Computed values

Compound; Symmetry; System; Method; Result; experiment
PdNi3Si4; Amm2; +2% equibiaxial strain in (100); DFT (r2SCAN); "cell parameter a 3.207 Å; unit-cell parameter b 6.275 Å; c-axis lattice parameter 9.701 Å; volumetric mass density 6.715 g cm⁻³; average nearest-neighbour interatomic distance 2.364 Å; shortest center-to-vertex distance in the Si coordination polyhedron 2.345 Å"; -
Sr2Li2CoO2S2; I4/mmm; +1.5% [001] uniaxial strain; DFT-PBEsol; "cell parameter a 3.802 Å; c-axis lattice parameter 19.35 Å; volumetric mass density 4.086 g cm⁻³; average nearest-neighbour interatomic distance 2.282 Å; shortest center-to-vertex distance in the O coordination polyhedron 1.901 Å; d_max from O to its first coordination shell 1.901 Å"; -
Cd3Zn2Te5; R3m; -; DFT (r2SCAN); "cell parameter a 4.502 Å; c-axis lattice parameter 55.58 Å; volumetric mass density 5.647 g cm⁻³; average nearest-neighbour interatomic distance 2.734 Å"; -
Sc2AlN3; Immm; under 4 GPa pressure; DFT-PBEsol; "cell parameter a 3.042 Å; unit-cell parameter b 4.384 Å; c-axis lattice parameter 9.096 Å; volumetric mass density 4.350 g cm⁻³; average nearest-neighbour interatomic distance 2.114 Å; shortest center-to-vertex distance in the N coordination polyhedron 2.081 Å"; -
Ta2O5; Cmmm; -; hybrid DFT (HSE06); "cell parameter a 3.836 Å; unit-cell parameter b 13.02 Å; c-axis lattice parameter 3.849 Å; volumetric mass density 7.634 g cm⁻³; average nearest-neighbour interatomic distance 1.931 Å; shortest center-to-vertex distance in the O coordination polyhedron 1.897 Å"; Ta2O5 (β (orthorhombic)): density 8.18 g/cm³ (296 K)
B4P2AsSb; Pmm2; under 10 GPa pressure; DFT (r2SCAN); "cell parameter a 3.298 Å; unit-cell parameter b 6.608 Å; c-axis lattice parameter 4.696 Å; volumetric mass density 4.897 g cm⁻³; average nearest-neighbour interatomic distance 1.989 Å; shortest center-to-vertex distance in the P coordination polyhedron 1.949 Å"; -
In2Ga3As2Sb3; R3m; +0.5% equibiaxial strain in (10-10); DFT (r2SCAN); "cell parameter a 4.323 Å; c-axis lattice parameter 53.47 Å; volumetric mass density 5.465 g cm⁻³; average nearest-neighbour interatomic distance 2.607 Å; shortest center-to-vertex distance in the Sb coordination polyhedron 2.652 Å; d_max from Sb to its first coordination shell 2.844 Å"; -
InGa4N2As3; R3m; -; DFT (r2SCAN); "cell parameter a 3.748 Å; c-axis lattice parameter 46.69 Å; volumetric mass density 5.671 g cm⁻³; average nearest-neighbour interatomic distance 2.220 Å"; -
InO; I4/mmm; -; DFT (r2SCAN); "cell parameter a 3.923 Å; c-axis lattice parameter 9.514 Å; volumetric mass density 5.935 g cm⁻³; average nearest-neighbour interatomic distance 2.198 Å"; -
TaNbGeSi3; P4mm; -; DFT (r2SCAN); "cell parameter a 3.295 Å; c-axis lattice parameter 8.272 Å; volumetric mass density 7.962 g cm⁻³; average nearest-neighbour interatomic distance 2.696 Å; mean interatomic distance between niobium and its 10 nearest neighbouring atoms 2.734 Å"; -
LiCu2Si; Fm-3m; at 10 GPa; DFT-PBEsol; "cell parameter a 5.552 Å; volumetric mass density 6.291 g cm⁻³; average nearest-neighbour interatomic distance 2.404 Å; shortest center-to-vertex distance in the Li coordination polyhedron 2.404 Å; d_max from Li to its first coordination shell 2.404 Å; relative change in volume ΔV/V_0 -6.941 %"; LiCu2Si (Fm-3m) at ambient pressure: a = 5.776 Å (diffraction)
AlInGa2As3Sb; Amm2; +4.5% biaxial strain in the (001) plane; DFT (r2SCAN); "cell parameter a 4.345 Å; unit-cell parameter b 8.743 Å; c-axis lattice parameter 11.32 Å; volumetric mass density 4.848 g cm⁻³; average nearest-neighbour interatomic distance 2.573 Å; shortest center-to-vertex distance in the In coordination polyhedron 2.635 Å"; -
ZnCd2O3; Cc; -; DFT-PBEsol; "cell parameter a 5.950 Å; unit-cell parameter b 10.43 Å; c-axis lattice parameter 5.903 Å; volumetric mass density 6.467 g cm⁻³; average nearest-neighbour interatomic distance 2.039 Å; lattice parameter β (conventional cell) 108.5 degrees"; -
BeCdO2; I-42d; -; DFT (r2SCAN); "cell parameter a 4.648 Å; c-axis lattice parameter 7.668 Å; volumetric mass density 6.152 g cm⁻³; average nearest-neighbour interatomic distance 1.799 Å; shortest center-to-vertex distance in the O coordination polyhedron 1.661 Å; d_max from O to its first coordination shell 1.661 Å"; -
MgPtPd2; P4/mmm; -2% biaxial strain in the (001) plane; DFT (r2SCAN); "cell parameter a 3.873 Å; c-axis lattice parameter 3.999 Å; volumetric mass density 11.97 g cm⁻³; average nearest-neighbour interatomic distance 2.738 Å; shortest center-to-vertex distance in the Pt coordination polyhedron 2.738 Å; d_max from Pt to its first coordination shell 2.783 Å"; -
Mg2Al2S3Te2; P-3m1; under 1.5 GPa pressure; HSE06+D3; "cell parameter a 3.892 Å; c-axis lattice parameter 15.74 Å; volumetric mass density 3.651 g cm⁻³; average nearest-neighbour interatomic distance 2.404 Å; shortest center-to-vertex distance in the Te coordination polyhedron 2.601 Å; d_max from Te to its first coordination shell 2.601 Å"; -
CdBe4S2Se3; Imm2; -3% [010] uniaxial strain; DFT (r2SCAN); "cell parameter a 3.659 Å; unit-cell parameter b 3.547 Å; c-axis lattice parameter 27.20 Å; volumetric mass density 4.229 g cm⁻³; average nearest-neighbour interatomic distance 2.214 Å; shortest center-to-vertex distance in the Cd coordination polyhedron 2.597 Å"; -
ZnHgS2; Pmn2_1; -; hybrid DFT (HSE06); "cell parameter a 4.011 Å; unit-cell parameter b 7.006 Å; c-axis lattice parameter 6.813 Å; volumetric mass density 5.726 g cm⁻³; average nearest-neighbour interatomic distance 2.402 Å; shortest center-to-vertex distance in the Zn coordination polyhedron 2.372 Å"; -
Mg3RhGa2; Immm; -1% [100] uniaxial strain; DFT (r2SCAN); "cell parameter a 3.235 Å; unit-cell parameter b 4.380 Å; c-axis lattice parameter 15.11 Å; volumetric mass density 4.891 g cm⁻³; average nearest-neighbour interatomic distance 2.646 Å; shortest center-to-vertex distance in the Rh coordination polyhedron 2.523 Å"; -
Ti3TaIn2; P4/mmm; under 2.5 GPa pressure; DFT (r2SCAN); "cell parameter a 3.294 Å; c-axis lattice parameter 10.03 Å; volumetric mass density 8.452 g cm⁻³; average nearest-neighbour interatomic distance 2.842 Å; shortest center-to-vertex distance in the Ta coordination polyhedron 2.769 Å; d_max from Ta to its first coordination shell 2.769 Å"; -
MgIn2SnAs4; I-42m; under 1 GPa pressure; hybrid DFT (HSE06); "cell parameter a 6.066 Å; c-axis lattice parameter 12.00 Å; volumetric mass density 5.058 g cm⁻³; average nearest-neighbour interatomic distance 2.609 Å; shortest center-to-vertex distance in the Sn coordination polyhedron 2.604 Å; d_max from Sn to its first coordination shell 2.604 Å"; -
BeCdZn2S4; R3m; -; DFT (r2SCAN); "cell parameter a 3.788 Å; c-axis lattice parameter 37.86 Å; volumetric mass density 4.029 g cm⁻³; average nearest-neighbour interatomic distance 2.272 Å"; -
Sr2AuBiO6; C2/m; +0.8% equibiaxial strain in (010); DFT (r2SCAN); "cell parameter a 11.46 Å; unit-cell parameter b 5.545 Å; c-axis lattice parameter 5.196 Å; volumetric mass density 7.369 g cm⁻³; average nearest-neighbour interatomic distance 2.099 Å; shortest center-to-vertex distance in the Bi coordination polyhedron 2.045 Å"; -
HgZn3SeTe3; Amm2; -; hybrid DFT (HSE06); "cell parameter a 4.347 Å; unit-cell parameter b 8.699 Å; c-axis lattice parameter 12.29 Å; volumetric mass density 6.134 g cm⁻³; average nearest-neighbour interatomic distance 2.620 Å; mean interatomic distance between zinc and its 4 nearest neighbouring atoms 2.635 Å"; -
Ba2LiAuAs2; P-6m2; -; DFT (r2SCAN); "cell parameter a 4.590 Å; c-axis lattice parameter 9.008 Å; volumetric mass density 6.350 g cm⁻³; average nearest-neighbour interatomic distance 2.924 Å; shortest center-to-vertex distance in the As coordination polyhedron 2.650 Å; d_max from As to its first coordination shell 2.650 Å"; -
In4Al3As2Sb5; R3m; -; DFT (r2SCAN); "cell parameter a 4.426 Å; c-axis lattice parameter 76.10 Å; volumetric mass density 5.012 g cm⁻³; average nearest-neighbour interatomic distance 2.668 Å; shortest center-to-vertex distance in the As coordination polyhedron 2.472 Å; d_max from As to its first coordination shell 2.688 Å"; -
TaAgAl; Imma; -; DFT (r2SCAN); "cell parameter a 5.190 Å; unit-cell parameter b 5.232 Å; c-axis lattice parameter 7.186 Å; volumetric mass density 10.75 g cm⁻³; average nearest-neighbour interatomic distance 2.699 Å; mean interatomic distance between silver and its 6 nearest neighbouring atoms 2.581 Å"; -
YHBrI; P63mc; +2% uniaxial strain along [0001]; HSE06+D3; "cell parameter a 3.896 Å; c-axis lattice parameter 15.39 Å; volumetric mass density 4.869 g cm⁻³; average nearest-neighbour interatomic distance 2.625 Å; shortest center-to-vertex distance in the Y coordination polyhedron 2.250 Å; d_max from Y to its first coordination shell 2.250 Å"; -
Li2TlAsI6; R-3; +1% uniaxial strain along [0001]; DFT (r2SCAN); "cell parameter a 7.353 Å; c-axis lattice parameter 24.54 Å; volumetric mass density 4.573 g cm⁻³; average nearest-neighbour interatomic distance 2.963 Å; shortest center-to-vertex distance in the As coordination polyhedron 2.885 Å; d_max from As to its first coordination shell 2.885 Å"; -
CaY2SnO6; R3; -; hybrid DFT (HSE06); "cell parameter a 5.664 Å; c-axis lattice parameter 14.95 Å; volumetric mass density 5.188 g cm⁻³; average nearest-neighbour interatomic distance 2.133 Å; shortest center-to-vertex distance in the O coordination polyhedron 2.063 Å; d_max from O to its first coordination shell 2.462 Å"; -
Ca2RuNiGe2; P-4m2; -; DFT (r2SCAN); "cell parameter a 4.109 Å; c-axis lattice parameter 6.956 Å; volumetric mass density 5.447 g cm⁻³; average nearest-neighbour interatomic distance 2.653 Å"; -
Nb2O5; C2/m; +2% [001] uniaxial strain; DFT (r2SCAN); "cell parameter a 8.403 Å; unit-cell parameter b 6.744 Å; c-axis lattice parameter 5.595 Å; volumetric mass density 3.583 g cm⁻³; average nearest-neighbour interatomic distance 1.853 Å; shortest center-to-vertex distance in the Nb coordination polyhedron 1.815 Å"; unstrained Nb2O5 (phase not stated): density 4.47 g/cm³ (given as specific gravity)